formula; symmetry; system; theory; remark; result; observed
AgGa2S3I; Cm; -; PET-MAD-S 1.6 (machine-learned potential); -; bulk modulus B 39 GPa; -
AmCl₂; No. 14; -; HSE; -; maximum local spin moment 6.903 μ_B; -
B₄BiAsSb₂; No. 38; biaxial ε_∥ = +0.8%, (001) plane; r²SCAN; -; "median optical transition energy 4.727 eV; energy relative to the unstrained structure 1.461 meV atom⁻¹; average of the two in-plane principal stresses (tension taken as positive) 1.708 GPa"; -
La₃In₂Ga; No. 164; -; r²SCAN; -; near-Fermi-level density of states (DOS, window half-width ≈ 0.2 eV) 0.457 states/eV per atom; -
MnRh₂WO₈; No. 10; -; MACE-MPA-0 (machine-learned potential); without LO-TO splitting; maximum zone-center phonon frequency (no LO-TO splitting) 770 cm^-1; -
Ti₃Te₄; No. 148; -; PET-OMat-S (machine-learned potential); -; V/N 28.7 Å3/atom; -
TiPtGe; P4/nmm; +0.75% biaxial strain in the (001) plane; SCAN; -; near-Fermi-level density of states (DOS, window half-width ≈ 0.2 eV) 0.311 states/eV per atom; -
CoAu5Al2Bi2; P3m1; on the lattice of CoAu5In2Bi2; mBEEF; doubtful; near-Fermi-level density of states (DOS, window half-width ≈ 0.2 eV) 0.428 states/eV per atom; -
SrCuH₄; No. 140; -; LDA; -; calculated electronic band gap 0.00 eV; -
RaMnWO₆; No. 149; at 6 GPa; HSE; -; magnetic moment 0.33 Bohr magnetons per atom; -
Pt₃Ag₅; No. 65; +6.75% shear, axes [100] and [010]; HSE; -; calculated electronic band gap 0.00 eV; -
Zn₃NbAu₄; No. 123; -; GGA-PBEsol; -; lowest zone-center optical phonon frequency (negative if imaginary) 42.82 cm^-1; -
CoPt₂Ni₉; No. 123; -; r²SCAN; -; "a-axis length 3.601 angstrom; unit-cell edge length c 10.62 angstrom; density 11.78 g/cm³; average nearest-neighbour interatomic distance 2.495 angstrom; shortest Pt–neighbor distance in the first coordination shell 2.547 angstrom; longest Pt–neighbour distance in the first coordination sphere 2.576 angstrom"; -
L12 titanium trialuminide; -; biaxial ε_∥ = +1.5%, (001) plane; rSCAN; -; "near-Fermi-level density of states (DOS, window half-width ≈ 0.2 eV) 0.564 states/eV per atom; average Fermi velocity 5.307 10⁵ m/s; energy relative to the unstrained structure 4.750 meV atom⁻¹; average of the two in-plane principal stresses (tension taken as positive) 3.344 GPa"; -
Hf₂In₂C; No. 166; biaxial ε_∥ = +3%, (0001) plane; GGA-PBEsol; -; V/N 19.9 Å3/atom; -
Li₃MgPd₄Zn₄; No. 8; -; HSE; doubtful: it includes the strain energy of another functional's geometry; formation energy per atom -0.58 eV per atom; -
NaCoRhF₆; No. 149; -; PET-OMat-S (machine-learned potential); -; lowest zone-center optical phonon frequency (negative if imaginary) 116.5 cm^-1; -
HfVSe3Te; P3m1; -; PBEsol+DMFT; -; "largest local d moment surviving at long times in the paramagnet 1.234 μ_B; max. instantaneous d moment 2.148 μ_B; mass enhancement factor 2.252"; -
Sc₂BiSbSe₆; No. 8; +3% shear, axes [001] and [010]; r2SCAN+D3(BJ); -; "energy relative to the unstrained structure 2.348 meV atom⁻¹; tangential stress 0.966 GPa"; -
YTiPt₆; No. 123; -; GGA-PBEsol; -; V/N 15.8 Å3/atom; -
W₂TiS₆; No. 187; -; r2SCAN+rVV10; -; V/N 19.0 Å3/atom; -
Cs₂H₂Te; No. 15; biaxial ε_∥ = +2%, (010) plane; r2SCAN+rVV10; doubtful; reciprocal of the direction-averaged inverse hole effective mass 2.080 mₑ; -
Cu2CoAl4; P4/mmm; -; MACE-MPA-0 (machine-learned potential); -; V/N 13.9 Å3/atom; -
CCoTS; No. 42; -; GGA-PBEsol; -; V/N 18.6 Å3/atom; Cu2CoSnS4 (I-42m): volume 19.63 Å³/atom (diffraction)